{"formula": "CuAu-ordered AlGaN2", "xc": "HSE06@PBE", "calculated Eg^dir [eV]": 3.941}
{"formula": "ZrSiC2", "sg": "R3m, No. 160", "xc": "PBE", "calculated Eg^dir [eV]": 1.027}
{"formula": "PbCsI2Br", "sg": "P4/mmm, No. 123", "xc": "GW (G0W0@PBE)", "calculated Eg^dir [eV]": 1.983}
{"formula": "zinc blende SiGe", "xc": "LDA", "calculated Eg^dir [eV]": 1.452}
{"formula": "Sn2S3Te", "sg": "C2, No. 5", "case": "at 1 GPa", "xc": "B3PW91", "calculated Eg^dir [eV]": 2.532}
{"formula": "AlGa2As3", "sg": "Imm2, No. 44", "case": "+1.6% (001) biaxial strain", "xc": "mBJ", "calculated Eg^dir [eV]": 1.620}
{"formula": "V2LuLaO8", "sg": "I-4m2, No. 119", "xc": "HSE06", "calculated Eg^dir [eV]": 4.487}
{"formula": "VTa3O10", "sg": "Pm, No. 6", "xc": "PBE", "calculated Eg^dir [eV]": 1.557}
{"formula": "ZrHfO4", "sg": "Pban, No. 50", "xc": "PBEsol", "calculated Eg^dir [eV]": 4.284}
{"formula": "GeZrO4", "sg": "Cmmm, No. 65", "xc": "PBE0@PBE", "calculated Eg^dir [eV]": 3.978}
{"formula": "GeSi2N4", "sg": "Pm, No. 6", "case": "-2% strain applied along the [001] axis", "xc": "HSE06@PBE", "calculated Eg^dir [eV]": 5.237}
{"formula": "AlSc2N3", "sg": "P-3m1, No. 164", "xc": "GW (G0W0@PBE)", "calculated Eg^dir [eV]": 2.935}
{"formula": "TiGeO4", "sg": "Cmmm", "xc": "GW (G0W0@PBE)", "calculated Eg^dir [eV]": 2.737}
{"formula": "PbSi2C3", "sg": "P3m1, No. 156", "xc": "HSE06", "remark": "doubtful: the pseudopotential, basis or grid may have caused an error", "calculated Eg^dir [eV]": 2.798}
{"formula": "BiSbSeTe2", "sg": "Cm, No. 8", "xc": "HSE06", "remark": "doubtful: the step to a band edge, which was taken from another method's bands, may not hold here", "calculated Eg^dir [eV]": 0.426}
{"formula": "Ga5InN6", "sg": "P31m, No. 157", "xc": "HSE06@PBE", "calculated Eg^dir [eV]": 2.596}
{"formula": "AlGa2BN4", "sg": "P3m1, No. 156", "case": "at 6 GPa", "xc": "HSE06@PBE", "calculated Eg^dir [eV]": 4.618}
{"formula": "MgY2O4", "sg": "I4/mmm", "case": "at 4 GPa", "xc": "r2SCAN", "calculated Eg^dir [eV]": 3.641}
{"formula": "InGaN2", "sg": "P3m1", "case": "+0.75% uniaxial strain along [1-100]", "lab value": "In0.5Ga0.5N (alloy, wurtzite, P63mc): band gap 1.75 eV (film, 295 K, optical absorption)", "xc": "PBEsol", "calculated Eg^dir [eV]": 0.279}
{"formula": "InBr", "sg": "Cmcm", "case": "at 1.5 GPa", "lab value": "InBr (Cmcm) at ambient pressure: smallest direct gap 2.33 eV (2 K, polarised reflection)", "xc": "r2SCAN", "calculated Eg^dir [eV]": 1.372}
{"formula": "Mo2S3Se", "sg": "P3m1", "case": "+3.6% uniaxial strain along [11-20], other dimensions held", "xc": "PBE0@PBE", "calculated Eg^dir [eV]": 2.387}
{"formula": "ferruccite (NaBF4)", "case": "+1% (001) biaxial strain", "xc": "r2SCAN", "calculated Eg^dir [eV]": 8.896}
{"formula": "PtSe2", "case": "sheet, +2.4% uniaxial strain in its plane, at right angles to a shortest lattice vector, other dimensions held", "xc": "HSE06", "calculated Eg^dir [eV]": 2.016}
{"formula": "AsGa3N4", "sg": "P3m1, No. 156", "case": "lattice fixed to that of InGa3N4", "xc": "PBEsol", "calculated Eg^dir [eV]": 0.951}